Computed values

[r2SCAN+SOC] tetragonal MoReS6 in P4/m, No. 83: calculated band gap = 0.00 eV
[GW (G0W0@PBE)] CdI2-type hafnium(IV) sulfide: calculated band gap = 1.79 eV [measured: band gap 1.96 eV]
[GW (G0W0@PBE)] cubic perovskite strontium titanium trioxide, +2% [110] uniaxial strain, lateral dimensions fixed: calculated band gap = 3.23 eV [measured: unstrained SrTiO3 (perovskite, Pm-3m): band gap 3.25 eV (indirect)]
[HSE] rhombohedral CuInAsCl in R3m, No. 160: calculated band gap = 0.00 eV
[DFT-LDA] tetragonal Hf3ZrO8 in P-4m2, No. 115: calculated band gap = 4.27 eV
[DFT-LDA] tetragonal Na5PF2 in P4/mmm, No. 123: calculated band gap = 0.00 eV
[r²SCAN] trigonal GeSi4C in P3m1, No. 156, +2% (0001) biaxial strain: calculated band gap = 0.00 eV
[GGA-PBE] orthorhombic WMoSe4 in Pmmn, No. 59, +0.5% (010) biaxial strain: calculated band gap = 0.80 eV [measured: Mo0.5W0.5Se2 (monolayer, P63/mmc): optical gap 1.57 eV (monolayer, 300 K, photoluminescence)]
[r²SCAN] monoclinic InAl5P3As3 in Cm, No. 8: calculated band gap = 1.50 eV
[HSE06@PBE] zinc-blende aluminum monophosphide in F-43m, No. 216: calculated band gap = 2.29 eV [measured: band gap 2.45 eV (zincblende, 298 K, indirect)]
[DFT-LDA] IrCo2Cu2Al10 in P4mm, +2% biaxial strain in the (001) plane: calculated band gap = 0.00 eV
[PBE0@PBE] rhombohedral InAlO3 in R3c, No. 161, +0.5% (0001) biaxial strain: calculated band gap = 4.48 eV
[HSE06@PBE] monoclinic AlGa5P6 in Cm, No. 8, -1% (100) biaxial strain: calculated band gap = 2.26 eV
[PBE0@PBE] trigonal GaBiO4 in P3_121, No. 152: calculated band gap = 3.11 eV
[HSE] trigonal SiSn in P3m1, No. 156: calculated band gap = 1.00 eV
[HSE06@PBE] spinel MgRh2O4: calculated band gap = 2.93 eV
[B3LYP] tetragonal ceric oxide (CeO2) in P4_2/mnm, No. 136: calculated band gap = 3.92 eV [measured: CeO2 (Fm-3m): band gap 3.2 eV (bulk)]
[DFT-LDA] hexagonal MoSSe in P-6m2, No. 187, -0.8% (0001) biaxial strain: calculated band gap = 0.71 eV [measured: MoSSe (P3m1): optical gap 1.68 eV (film, 1 layer, photoluminescence)]
[PBE0] Ca2ScNbO6 in P4/mmm: calculated band gap = 3.27 eV
[r²SCAN] super-tetragonal bismuth iron oxide, P = 3 GPa: calculated band gap = 1.54 eV
[HSE] orthorhombic Mg3FeF8 in Cmmm, No. 65, under +5.4% shear between [010] and [100]: calculated band gap = 4.39 eV
[r2SCAN+rVV10] orthorhombic titanium(IV) oxide (TiO2) in Pbcn, No. 60, at the lattice parameters of SnO2: calculated band gap = 2.47 eV [measured: TiO2 (Pbcn): band gap 3.18 eV (powder, nanostructure, valence-loss EELS and UV-VIS diffuse reflectance)]
[HSE06@PBE] monoclinic In3Al2GaP3As3 in Cm, No. 8: calculated band gap = 1.76 eV
[GGA-PBEsol] monoclinic Nb3TiO8 in P2/m, No. 10, uniaxial [001] strain of +1.5%: calculated band gap = 0.00 eV
[HSE06@PBE] monoclinic Al2TaNbO8 in Cm, No. 8: calculated band gap = 5.01 eV
[WC] Si2COS in Cc, -1.6% uniaxial strain along [010]: calculated band gap = 2.53 eV
[GGA-PBE] hexagonal GeSiO4 in P-6m2, No. 187, at the lattice parameters of HfSiO4: calculated band gap = 1.38 eV
[GGA-PBE] orthorhombic HgZn4Se4Te in Imm2, No. 44, +2.4% (001) biaxial strain: calculated band gap = 0.39 eV
[PBE+D3(BJ)] 1T-PtS2 in P-3m1, on the lattice of PtSe2: calculated band gap = 0.22 eV [measured: unstrained PtS2 (P-3m1): band gap 0.7 eV (powder, quoted from Hulliger)]
[PW91] tetragonal Ba2ZrSnO6 in P4/mmm, No. 123, P4/mmm site ordering, fraction of unlike pairs = 67%: calculated band gap = 3.18 eV [measured: BaZr0.5Sn0.5O3 (alloy, Pm-3m): band gap 4.2 eV (UV-vis diffuse reflectance at room temperature)]
[DFT-LDA] trigonal W2SSe3 in P3m1, No. 156: calculated band gap = 0.87 eV
[DFT-LDA] orthorhombic indium metal (In) in Cmce, No. 64: calculated band gap = 0.00 eV [measured: In (phase not stated): band gap 0 eV (a metal, no gap)]